GeSc<sub>2</sub>Se<sub>2</sub>Te<sub>2</sub> (Imm2, #44), at a pressure of 2 GPa by r²SCAN → volume per atom 25.6 A^3/atom
Lu2Si2O7 (C2/m) by GGA-PBE → volume per atom 12.7 A^3/atom; vs experiment: volume = 12.51 Å³/atom (293 K, diffraction)
Sc3InN4 (C2/m), +1% biaxial strain in the (001) plane by SevenNet-0 (machine-learned potential) → volume per atom 11.9 A^3/atom
HfZr2Ti3N6 (Cm), +1.5% biaxial strain in the (001) plane by MACE-MPA-0 (machine-learned potential) → volume per atom 11.1 A^3/atom
RuNiGe<sub>2</sub> (P2<sub>1</sub>, #4) by GGA-PBE → volume per atom 13.8 A^3/atom
FeCo<sub>2</sub>Pt (Fm-3m, #225) by r²SCAN → volume per atom 12.6 A^3/atom
Nd<sub>2</sub>PtO<sub>4</sub> (Fmmm, #69) by GGA-PBEsol → volume per atom 14.2 A^3/atom
Ge<sub>2</sub>Ga<sub>2</sub>Se<sub>5</sub> (P-3m1, #164) by DFT-LDA → volume per atom 21.0 A^3/atom
K2As2SnS6 (P-3) by rev-vdW-DF2 → volume per atom 25.6 A^3/atom; vs experiment: volume = 25.59 Å³/atom (293 K, diffraction)
monoclinic RuPtCu₂Al₈ (C2, No. 5), -0.5% biaxial strain in the (001) plane by GGA-PBE → volume per atom 15.5 A^3/atom
Nd<sub>2</sub>CoO<sub>4</sub> (Fmmm, #69) by GGA-PBEsol (remark: not the ground state) → volume per atom 12.1 A^3/atom
zinc germanium nitride (R3m, #160), uniaxial strain ε = +2% along [0001] by GGA-PBEsol → volume per atom 11.7 A^3/atom; vs experiment: unstrained ZnGeN2 (Pna21): volume = 11.40 Å³/atom (diffraction)
half-Heusler TaFeSb, +1% (001) biaxial strain by PET-OMat-S (machine-learned potential) → volume per atom 17.8 A^3/atom
ZrMoO6 (Pmm2) by PET-OMAD-S (machine-learned potential) → volume per atom 15.5 A^3/atom
ordered Ge<sub>0.5</sub>Sn<sub>0.5</sub>O<sub>2</sub> (Cmmm, #65) by DFT-LDA → volume per atom 10.5 A^3/atom
α-tungsten monoboride, -2% (001) biaxial strain by MACE-MPA-0 (machine-learned potential) → volume per atom 10.3 A^3/atom; vs experiment: unstrained WB (I41/amd): volume = 10.27 Å³/atom (diffraction)
Hf<sub>2</sub>TiVN<sub>4</sub> (P4mm, #99), at a pressure of 8 GPa by r²SCAN → volume per atom 10.2 A^3/atom
In<sub>2</sub>ScLaO<sub>6</sub> (P-6m2, #187) by GGA-PBEsol → volume per atom 14.6 A^3/atom
yttrium tantalate (Cmmm, #65) by MACE-MPA-0 (machine-learned potential) → volume per atom 13.6 A^3/atom; vs experiment: YTaO4 (P2/c): volume = 12.25 Å³/atom (diffraction)
Tl2WCl6 (Fm-3m) by r²SCAN → volume per atom 26.5 A^3/atom
Pb3Si5C4Ge4 (Pm) by GGA-PBEsol → volume per atom 17.4 A^3/atom
wurtzite LiF (P63mc), +1% biaxial strain in the (11-20) plane by CHGNet 0.3.0 (machine-learned potential) → volume per atom 10.7 A^3/atom; vs experiment: unstrained LiF (Fm-3m): volume = 8.17 Å³/atom (diffraction)
Ni<sub>3</sub>Cu<sub>3</sub>Sn<sub>2</sub> (Pm, #6), uniaxial strain ε = -3% along [100] by r²SCAN → volume per atom 13.1 A^3/atom
HgCdSeTe (Pmm2, #25), -4.5% (010) biaxial strain by DFT-LDA → volume per atom 29.4 A^3/atom
LaTiO2S (P4/mmm), at 8 GPa by SevenNet-l3i5 (machine-learned potential) → volume per atom 14.1 A^3/atom
MnZn<sub>3</sub> (Pm-3m, #221) by GGA-PBE (remark: not the ground state) → volume per atom 13.8 A^3/atom; vs experiment: volume = 14.38 Å³/atom (diffraction)
C54 titanium digermanide by PET-MAD-S 1.6 (machine-learned potential) → volume per atom 15.9 A^3/atom; vs experiment: volume = 15.97 Å³/atom (diffraction)
Zr3NiSi4 (Pm) by MACE-MPA-0 (machine-learned potential) → volume per atom 16.4 A^3/atom
sodium peroxide (P-62m, #189) by GGA-PBE → volume per atom 12.8 A^3/atom; vs experiment: volume = 12.48 Å³/atom (diffraction)
Al2TeSe (P3m1) by rev-vdW-DF2 → volume per atom 28.1 A^3/atom
mullite-type Bi<sub>2</sub>Al<sub>4</sub>O<sub>9</sub> by r²SCAN → volume per atom 11.9 A^3/atom; vs experiment: volume = 11.90 Å³/atom (diffraction)
KMgAs (P4/nmm, #129) by PW91 → volume per atom 27.5 A^3/atom